tetragonal barium lithium orthosilicate (Li$_{2}$BaSiO$_{4}$) (space group #121) was studied in r2SCAN, where its hole mass (harmonic mean over directions) equals 1.258 m_e.

Within r2SCAN, orthorhombic CsPbBr3 (space group Pnma) is found to have a lowest optical phonon at the zone centre (negative if imaginary) of 19.14 cm⁻¹, a mean electronic relative permittivity of 3.635 and a long-wavelength refractive index (mean over directions) of 1.907.

Within LDA, orthorhombic strontium dioxide (SrO$_{2}$) (space group #63) is found to have a lowest optical phonon at the zone centre (negative if imaginary) of 113.8 cm⁻¹, a mean electronic relative permittivity of 2.923 and a long-wavelength refractive index (mean over directions) of 1.710.

Within mBEEF, monoclinic AgAl$_{2}$Cu$_{2}$ (space group #8) is found to have a formation energy of -0.2 eV/atom.

tetragonal BiCa$_{2}$HgN (space group #123) was studied in PBEsol, where its density equals 7.704 g/cm³, its mean distance to the nearest neighbour equals 2.562 Å, its lattice constant a equals 4.852 Å, its lattice constant c equals 4.612 Å and its mean distance from the Bi site to its 12 nearest neighbours equals 3.375 Å.

Within M06-SX, tetragonal CdKO$_{2}$Rb (space group #107) is found to have a theoretical band gap of 3.2 eV.

Within r2SCAN, orthorhombic Cl$_{2}$SSeY$_{2}$ (space group #25) (remark: doubtful: it includes the strain energy of another functional's geometry) is found to have an energy of mixing from YSCl and YSeCl in the Pmmn structure of 10.02 meV/atom.

Within rMS-RPBEl, B2 MnNi (space group #221) (uniaxial strain ε = +1.5% along [001]) is found to have a density of states within about 0.2 eV of the Fermi level of 0.563 states/eV per atom, a mean Fermi velocity of 4.060 10⁵ m/s, a spin polarisation near the Fermi level of -38.29 %, a largest spin moment on one atom of 3.763 μB, an energy relative to the unstrained cell of -0.415 meV/atom and a uniaxial stress, positive in tension of -1.655 GPa.

Within HSE06, orthorhombic AlCoCuHf (space group #25) (using the TiCoCuAl cell parameters) is found to have a theoretical band gap of 0.0 eV.

As measured, CdS (cubic, F-43m) has a band gap of 2.41 eV. hexagonal cadmium monosulfide (CdS) (space group #186) was studied in GW (G₀W₀@HSE06), where its theoretical smallest direct gap equals 2.401 eV.

tetragonal AgAu$_{3}$Zn$_{2}$ (space group #123) was studied in r2SCAN (remark: doubtful: the k-mesh, or the interpolation on it, may be too coarse), where its lattice constant a equals 3.109 Å and its lattice constant c equals 10.07 Å.

Within HSE06+D3(BJ), monoclinic HfSe$_{4}$Sn$_{2}$Te$_{2}$ (space group #12) (remark: doubtful: it relaxed to a cell whose proportions differ from the given one's by over 8%) is found to have a volume of 26 Å³/atom.

As measured, ScB2 (P6/mmm) has a volume of 10.08 Å³/atom (diffraction). Within r²SCAN+rVV10, AlB2-type scandium diboride is found to have a volume of 10 Å³/atom.

Within optPBE-vdW, hexagonal KO$_{2}$Y (space group #194) is found to have a volume of 16 Å³/atom.

Within HSE03, HfPt3Zr4N2 (space group Fmmm) is found to have a density of states within about 0.2 eV of the Fermi level of 0.722 states/eV per atom.

Within RPA@r²SCAN, monoclinic GeN$_{2}$OPb (space group #8) is found to have a formation energy of 0.1 eV/atom.

tetragonal B$_{2}$CSe (space group #122) (using the B$_{2}$CS cell parameters) was studied in r2SCAN, where its mean distance to the nearest neighbour equals 1.713 Å and its mean distance from the Se site to its 4 nearest neighbours equals 2.009 Å.

tetragonal AuBr$_{6}$Cs$_{2}$Cu (space group #139) was studied in SOGGA11, where its formation energy equals -0.9 eV/atom.

Within SOGGA, rhombohedral Cl$_{6}$SnZr (space group #148) is found to have a static dielectric constant of 36.

Ba2LaTaO6 (space group R-3) (-1.2% biaxial strain in the (10-10) plane) was studied in MACE-MPA-0 (machine-learned potential) (remark: without LO-TO splitting), where its highest zone-center phonon frequency equals 746 cm-1.

Within PBEsol, Zr2ZnAl (space group I4/mmm) is found to have a bulk modulus of 110 GPa.

Within r²SCAN+D3(BJ)-ATM, rhombohedral Cd$_{5}$S$_{3}$Te$_{2}$ (space group #160) (remark: doubtful: it includes the strain energy of another functional's geometry) is found to have a formation energy of -0.7 eV/atom.

Within LDA, Ba2SnPb3O6 (space group P1) is found to have a theoretical band gap of 1.6 eV.

Within optB88-vdW, rhombohedral C$_{2}$Ti$_{3}$ (space group #160) is found to have a density of states within about 0.2 eV of the Fermi level of 0.640 states/eV per atom.